Calculated properties

NiAs-type niobium monosulfide, -3% (101̄0) biaxial strain by HSE06 -> atomic volume 14.8 Å³/atom [measured: unstrained NbS (P63/mmc): volume = 15.42 Å³/atom (diffraction)]
LiIrTe₂ (P3̄m1, no. 164) by HSE06 -> calculated minimum direct band gap 1.043 eV
PdPt₅Ag₂ (P2/m, no. 10) by GGA-PBEsol -> formation energy from the elements -0.02 eV per atom
SnPbGe7Si (Cm) by r²SCAN -> density of states within about 0.4 eV of the Fermi energy 0.048 states/eV per atom, highest Γ-point phonon frequency of the simulation cell 358.2 1/cm, mixing enthalpy with respect to Imm2 Sn₂Ge₇Si and Imm2 Pb₂Ge₇Si 1.049 meV per atom
ScTaAl₄ (F4̄3m, no. 216) by LAK -> density of states within about 0.2 eV of the Fermi energy 0.225 states/eV per atom
MgF2 (Pa-3), at 4 GPa by HSE06 -> calculated band-gap energy 9.70 eV [measured: MgF2 (P42/mnm) at ambient pressure: band gap = 12.4 eV (reflectance)]
Al₂NP (Pmc2₁, no. 26), -4.5% [010] uniaxial strain by GGA-PBEsol -> strain energy 14.90 meV per atom, uniaxial stress (+ tensile, − compressive) -6.947 GPa
HgPbF₆ (R3̄, no. 148) by r²SCAN -> volumetric mass density 6.773 g cm⁻³, average nearest-neighbor distance 2.107 angstrom, lattice constant a 5.296 angstrom, lattice constant c 15.80 angstrom, ⟨d_NN⟩ (Pb site, 6-fold coordination) 2.081 angstrom
Na2TlNbO4 (I-42m), -2% biaxial strain in the (001) plane by GGA-PBEsol -> calculated band-gap energy 3.28 eV
strontium gallium tantalate (C2/m, no. 12), with the lattice vectors of Sr₂InTaO₆ by HSE06 -> calculated minimum direct band gap 5.431 eV
KLiMgTe2 (I-4m2) by TASK -> reciprocal of the direction-averaged inverse hole effective mass 0.714 m_e
B5N4Sb (I-4) by r²SCAN -> formation energy from the elements -0.10 eV per atom
Ta₂V₂WCr (P4mm, no. 99) by GGA-PBEsol -> bulk modulus B_0 228 GPa
RbMgSbCl₆ (P312, no. 149) by GGA-PBEsol -> atomic volume 31.2 Å³/atom
Pd₂P₄SO₁₁ (P2, no. 3) by GGA-PBEsol -> speed of sound (shear waves, polycrystal) 2.316 km/s, θ_D^el 313.4 K
Sc₃Sb₂S (Immm, no. 71) by SOGGA11 -> atomic volume 23.4 Å³/atom
CsAgPo (P4/nmm) by rVV10 -> calculated band-gap energy 0.16 eV
TiPtCuAl (F4̄3m, no. 216) by MS2 -> density of states within about 0.2 eV of the Fermi energy 0.396 states/eV per atom, average band velocity magnitude at E_F 2.837 10⁵ m/s
Hf₅ZrO₆ (P6̄, no. 174), +4.5% shear, axes [11̄00] and [0001] by GGA-PBEsol (remark: without LO-TO splitting) -> top zone-centre optical mode 562 1/cm
NbNiRhAl₃ (I4/mmm, no. 139) by r2SCAN-L -> formation energy from the elements -0.67 eV per atom
SnSi₆C (P4̄2m, no. 111) by MACE-MPA-0 (machine-learned potential) -> C44 32.34 GPa, Poisson's ratio (Voigt–Reuss–Hill average) 0.342, empirical-model Hv 3.942 GPa, longitudinal acoustic velocity (polycrystalline average) 5.733 km/s, speed of sound (shear waves, polycrystal) 2.809 km/s, θ_D^el 353.4 K
Li₃YAs₂ (C2/m, no. 12) by N12 -> atomic volume 16.7 Å³/atom
MgGeBi2 (I-42d) by GGA-PBEsol -> bulk modulus B_0 36 GPa
Ga4SnO8 (C2/m) by HSE06 -> calculated band-gap energy 4.04 eV
ScAuGe (P6₃mc, no. 186) by GGA-PBEsol -> atomic volume 18.2 Å³/atom [measured: volume = 18.34 Å³/atom (diffraction)]
cadmium germanium nitride (I4̄2d, no. 122), -0.8% (001) biaxial strain by r²SCAN -> atomic volume 13.1 Å³/atom
zinc germanate (Imma, no. 74) by HISS (remark: without LO-TO splitting) -> top zone-centre optical mode 747 1/cm [measured: Zn2GeO4 (R-3): highest zone-centre phonon = 802 cm⁻¹ (micro-Raman)]
Cd₄Bi₂O (I4/mmm, no. 139) by HSEsol -> atomic volume 22.9 Å³/atom
Mg₃Hg₃Se₅Te (P3m1, no. 156) by HSE06 -> formation energy from the elements -0.84 eV per atom
hcp Cd (P63/mmc), at 1.5 GPa by r2SCAN+SOC -> density of states within about 0.2 eV of the Fermi energy 0.198 states/eV per atom, average band velocity magnitude at E_F 15.05 10⁵ m/s
MgSc2In (C2/m) by GGA-PBEsol -> calculated band-gap energy 0.00 eV
Nb₄Se₃S (P6̄m2, no. 187), at a pressure of 10 GPa by GGA-PBEsol -> atomic volume 16.0 Å³/atom